{"formula": "SrAg5In", "sg": "I-4m2, tetragonal", "case": "(100) surface plane, thickness t = 7.2 Å", "xc": "r²SCAN", "work function [eV]": 3.96}
{"formula": "V2PdCu", "sg": "P4/mmm, tetragonal", "case": "Zn incorporated on the Cu sublattice, 1/8 substitution", "xc": "PET-OMAD-S (machine-learned potential)", "substitution energy [eV]": -0.24}
{"formula": "CaAu10Ag2", "sg": "P-1", "xc": "optB88-vdW", "remark": "doubtful", "density of states within about 0.4 eV of the Fermi level [states/eV per atom]": 0.255}
{"formula": "CdSiSb2", "sg": "I-42d", "xc": "SevenNet-l3i5 (machine-learned potential)", "elastic constant C44 [GPa]": 16.38, "highest zone-centre vibration of the computed cell [cm⁻¹]": 297.5, "Poisson's ratio (Hill average)": 0.359, "longitudinal speed of sound in a polycrystal [km/s]": 3.399, "transverse speed of sound in a polycrystal [km/s]": 1.596, "elastic Debye temperature [K]": 169.5}
{"formula": "SrAu2SnS4", "sg": "I222, orthorhombic", "case": "(100) surface plane, thickness t = 16.2 Å", "xc": "vdW-DF2", "calculated band gap [eV]": 1.13}
{"formula": "HfAu5", "sg": "Cmmm, orthorhombic", "xc": "SevenNet-l3i5 (machine-learned potential)", "volume [Å³ per atom]": 18.4}
{"formula": "MgHfZn11", "sg": "P-1, triclinic", "case": "Al incorporated on the Zn sublattice (next to 10 Zn), 1/22 substitution", "xc": "r²SCAN", "lattice constant a [Å]": 5.285, "lattice constant b [Å]": 6.580, "lattice constant c [Å]": 6.683, "mean distance from the doped site to its 10 nearest neighbours [Å]": 2.637, "change in volume per atom [%]": 0.602}
{"formula": "CsPbCO3F", "sg": "P-6m2, hexagonal", "xc": "HSE06", "calculated widest gap near the Fermi level [eV]": 4.725, "calculated gap between filled and empty levels [eV]": 4.725, "lab value": "band gap 4.1 eV (experimental value quoted from Tran et al. 2014)"}
{"formula": "cubic trihafnium tetranitride", "sg": "I-43d, cubic", "case": "neutral N interstitial, 28-atom supercell, N-rich conditions", "xc": "r²SCAN", "remark": "doubtful", "defect formation energy [eV]": 4.25}
{"formula": "ordered KCu2NbTe0.5Se3.5", "sg": "Cm, monoclinic", "case": "pair in the far arrangement", "xc": "r²SCAN", "interaction energy of the pair (negative for attraction) [eV]": -0.009}
{"formula": "ZnP2O4H4", "sg": "Pmma, orthorhombic", "case": "Cl incorporated on the O sublattice (2-fold site), 1/16 substitution", "xc": "r2SCAN+rVV10", "net spin moment of the cell [μB]": 1, "largest spin moment on one atom [μB]": 0.127}
{"formula": "InBi (indium monobismuthide)", "sg": "P4/nmm, tetragonal", "case": "Mn incorporated on the In sublattice, 1/16 substitution", "xc": "BLYP", "spin polarisation near the Fermi level [%]": 4.49, "net spin moment of the cell [μB]": 4.223, "largest spin moment on one atom [μB]": 4.263}
{"formula": "PtCu3Al3", "sg": "R3m", "case": "neutral Al vacancy (next to 6 Al and 6 Cu), 28-atom cell, from the pure elements", "xc": "vdW-DF2", "remark": "doubtful: it includes the strain energy of another functional's geometry", "defect formation energy [eV]": 0.50}
{"formula": "ordered TaW0.5Mo0.5C2", "sg": "P3m1, trigonal", "case": "(11-20) surface plane, thickness t = 7.4 Å", "xc": "PBEsol", "density of states within about 0.2 eV of the Fermi level [states/eV per atom]": 0.557}
{"formula": "MgCd5HgTe7", "sg": "P1, triclinic", "case": "neutral antisite Hg on the Cd sublattice (site 2 of 5), 28-atom simulation cell, with respect to the elemental phases", "xc": "r2SCAN+SOC", "remark": "doubtful: it includes the strain energy of another functional's geometry", "defect formation energy [eV]": 0.69}
{"formula": "In4SbTe3", "sg": "I4/mmm, tetragonal", "case": "(100) surface plane, thickness t = 6.1 Å", "xc": "r²SCAN", "calculated band gap [eV]": 0.00}